Calculated properties

r²SCAN's bands fitted to HSE06's (with spin-orbit coupling) gives Ba1 Cd2 Sb2 (space group No. 62) (temperature: 600, bands: hse06, carriers: electrons, doping: 19) a HSE06+SOC band gap of the bands used of 0.52 eV.
r²SCAN gives B3 Gd1 O6 (space group No. 167) a volume per atom of 13 Å³ per atom. As measured, B3 Gd1 O6 (C2/c) has a volume of 9.81 Å³/atom (diffraction).